{"compound": "CoGe₂RuSi₂", "space_group": "R3̄m, rhombohedral", "method": "r2SCAN meta-GGA", "calculated energy band gap [eV]": 0.00}
{"compound": "Ag₂CdGeS₃Te", "space_group": "Cm, monoclinic", "method": "HSE06 hybrid DFT", "calculated energy band gap [eV]": 1.18}
{"compound": "Al₂Ca₄Cu₅Zn", "space_group": "Amm2, orthorhombic", "method": "MS-PBEl", "calculated energy band gap [eV]": 0.00}
{"compound": "NiGe2", "space_group": "C2/m", "method": "DFT-LDA", "calculated energy band gap [eV]": 0.00}
{"compound": "Ge2STe", "space_group": "R3m", "system": "+1.5% biaxial strain in the (0001) plane", "method": "GW (G₀W₀@PBE)", "calculated energy band gap [eV]": 0.26}
{"compound": "LuNi₅", "space_group": "P6/mmm, hexagonal", "method": "WC", "calculated energy band gap [eV]": 0.00}
{"compound": "CuGe₂O₅", "space_group": "P1̄, triclinic", "method": "revPBE0", "calculated energy band gap [eV]": 4.34}
{"compound": "Al₂LaO₆Y", "space_group": "Imm2, orthorhombic", "method": "LAK", "calculated energy band gap [eV]": 4.75}
{"compound": "AsO₈Sc₂V", "space_group": "Amm2, orthorhombic", "system": "(001) plane strained biaxially by +2.25%, remaining dimensions unchanged", "method": "evGW0@r2SCAN", "calculated energy band gap [eV]": 6.29}
{"compound": "HfPt₂Y", "space_group": "P4/mmm, tetragonal", "method": "HSE06 hybrid DFT", "calculated energy band gap [eV]": 0.00}
{"compound": "Ga₂MgSe₄", "space_group": "P4̄2m, tetragonal", "measured": "Ga2MgSe4 (defect chalcopyrite-like, tetragonal, I-4): band gap 2.96 eV (powder, 300 K, UV-Vis-NIR diffuse reflectance)", "method": "HSE06 hybrid DFT", "calculated energy band gap [eV]": 2.25}
{"compound": "Cl₄I₂K₂Te", "space_group": "I4/m, tetragonal", "method": "HSE06 hybrid DFT", "calculated energy band gap [eV]": 2.77}